Within DFT (PBEsol), NaNbO3 in R3m, rhombohedral is found to have a cell volume per atom of 12 Å^3/atom. Experimentally, NaNbO3 (Pbcm) has a volume of 11.89 Å³/atom (diffraction).
Within DFT (PBEsol), ordered Sn0.3125Ge0.6875 in Pm, monoclinic is found to have a cell volume per atom of 26 Å^3/atom.
CuGaSSe in Cc, monoclinic was studied in DFT (PBEsol), where its cell volume per atom equals 20 Å^3/atom.
Bi2O2Se in I4/mmm, tetragonal was studied in SevenNet-l3i5 (machine-learned potential), where its cell volume per atom equals 19 Å^3/atom. As measured, Bi2O2Se (I4/mmm) has a volume of 18.49 Å³/atom (diffraction).
Within DFT (PBEsol), Mg3ZnCd2O6 in Pm, monoclinic is found to have a cell volume per atom of 13 Å^3/atom.
LaB6 in Pm-3m, cubic was studied in PET-OMat-S (machine-learned potential), where its cell volume per atom equals 10 Å^3/atom. In the lab, LaB6 (Pm-3m) shows a volume of 10.26 Å³/atom (diffraction).
Within PET-OMat-S (machine-learned potential), Ta2AsPO10 in C2, monoclinic is found to have a cell volume per atom of 14 Å^3/atom.
In4Al2P5Sb in Pm was studied in DFT (PBEsol), where its cell volume per atom equals 25 Å^3/atom.
Within CHGNet 0.3.0 (machine-learned potential), wurtzite AlN is found to have a cell volume per atom of 11 Å^3/atom. In the lab, AlN (P63mc) shows a volume of 10.43 Å³/atom (diffraction).
Within DFT (PBEsol), LaBr2Cl in Pm is found to have a cell volume per atom of 29 Å^3/atom.
WCo in P-6m2 was studied in DFT (PBEsol), where its cell volume per atom equals 13 Å^3/atom.
B2 ScCu was studied in MACE-MPA-0 (machine-learned potential), where its cell volume per atom equals 17 Å^3/atom. Experimentally, ScCu (Pm-3m) has a volume of 17.26 Å³/atom (diffraction).